{"compound": "Al6As5P(010) slab", "space_group": "Cm", "system": "film thickness 12.1 Å", "method": "r2SCAN", "electron affinity (EA) [eV]": 4.25}
{"compound": "w-BN", "space_group": "P63mc", "system": "(10-10) surface, 6.6 Å film", "method": "PBE", "electron affinity (EA) [eV]": 1.26, "lab value": "BN (cubic, F-43m): electron affinity = -0.3 eV"}
{"compound": "h-MgO", "space_group": "P63/mmc", "system": "(11-20) surface, 8.8 Å film", "method": "PBE", "electron affinity (EA) [eV]": 2.28, "lab value": "MgO (Fm-3m): electron affinity = 1 eV"}
{"compound": "Al2InN4Sc(110) slab", "space_group": "Imma", "system": "film thickness 6.5 Å", "method": "PBEsol", "electron affinity (EA) [eV]": 3.07}
{"compound": "ordered AlP0.6As0.4(100) slab", "space_group": "Imm2", "system": "film thickness 7.9 Å", "method": "PBEsol", "electron affinity (EA) [eV]": 4.38}
{"compound": "ordered InP0.5Sb0.5(11-20) slab", "space_group": "R3m", "system": "film thickness 4.4 Å", "method": "PBEsol", "electron affinity (EA) [eV]": 3.65}
{"compound": "ordered Ge0.5Si0.5O2(010) slab", "space_group": "Cmmm", "system": "film thickness 12.3 Å", "method": "PBE0@PBE", "electron affinity (EA) [eV]": 4.54}
{"compound": "alpha-Sn(001) slab", "system": "H-capped slab of thickness 10.0 Å", "method": "LDA", "electron affinity (EA) [eV]": 4.60}
{"compound": "zinc-blende CdTe(110) slab", "space_group": "F-43m", "system": "film thickness 9.4 Å", "method": "PBE0@PBE", "electron affinity (EA) [eV]": 3.39, "lab value": "CdTe (F-43m): electron affinity = 4.5 eV (300 K)"}
{"compound": "ClIn", "system": "(001)-oriented film, slab thickness of about 9 Å", "method": "HSE06", "electron affinity (EA) [eV]": 3.11}
{"compound": "ordered GaAs0.5Sb0.5(11-20) slab", "space_group": "P3m1", "system": "film thickness 10.6 Å", "method": "PBE+D3(BJ)", "electron affinity (EA) [eV]": 3.98}
{"compound": "rock-salt NaBr", "space_group": "Fm-3m", "system": "(001) surface, 9.1 Å film", "method": "r2SCAN", "electron affinity (EA) [eV]": 1.71, "lab value": "NaBr (Fm-3m): electron affinity = 0.4 eV (experimental parameter quoted from the review by Poole et al.)"}
{"compound": "MnPSe3", "space_group": "R-3", "system": "free-standing 2D crystal, 1-layer slab", "method": "r²SCAN+rVV10", "remark": "not the ground state", "electron affinity (EA) [eV]": 4.98}
{"compound": "InGaAl2N4", "space_group": "Cm", "system": "(010) surface, 8.1 Å film", "method": "PBE", "electron affinity (EA) [eV]": 3.99}
{"compound": "HfS5SeSn2", "system": "free-standing 2D crystal", "method": "PBE", "electron affinity (EA) [eV]": 5.52}
{"compound": "Al2CO(11-20) slab", "space_group": "P-6m2", "system": "film thickness 6.9 Å", "method": "r2SCAN", "electron affinity (EA) [eV]": 2.74}